Computed values

## W3Eu2O12 (space group C2/c)
PBEsol+U results
remark: of the electrons alone, at long wavelengths, on the crystal relaxed again in that, with a U of 8.8 eV on Eu and 6.2 eV on W
refractive index: 2.04
birefringence: 0.0449

## yttrium iron garnet (Fe5Y3O12)
revPBE results
remark: of the electrons alone, at long wavelengths
refractive index: 2.94
birefringence: 0.000
experimental value: refractive index 2.168 (single crystal, at 3000 nm, minimum deviation)

## CdCl2-type NiI2 (space group R-3m), at the r2SCAN-D3 optimized geometry
HSE06 results
remark: on the structure from r²SCAN+D3, of the electrons alone, at long wavelengths
refractive index: 2.37
birefringence: 0.329

## cubic SrF2 (space group Fm-3m)
PBE+D3 results
remark: of the electrons alone, at long wavelengths
refractive index: 1.50
birefringence: 0.000
experimental value: refractive index 1.4316 (n_infinity, electronic long-wavelength limit)

## zircon-type ZrSiO4
r2SCAN0 results
remark: of the electrons alone, at long wavelengths
refractive index: 1.88
birefringence: 0.0497
experimental value: refractive index 1.92 (zircon, at 589 nm, 293 K), size of the birefringence 0.059 (zircon, high-type zircon)

## Nb2Mn4O9 (space group P-3c1), r2SCAN-optimized structure
HSE06 results
remark: on the structure from r²SCAN, of the electrons alone, at long wavelengths
refractive index: 2.17
birefringence: 0.0775

## layered perovskite Ti2La2O7 (space group P21), crystal structure from r2SCAN with D4 dispersion
r2SCAN results
remark: of the electrons alone, at long wavelengths
refractive index: 2.28
birefringence: 0.109

## wurtzite AlN (space group P63mc)
HSEsol results
remark: of the electrons alone, at long wavelengths
refractive index: 2.04
birefringence: 0.0443
experimental value: refractive index 2.15 (infrared)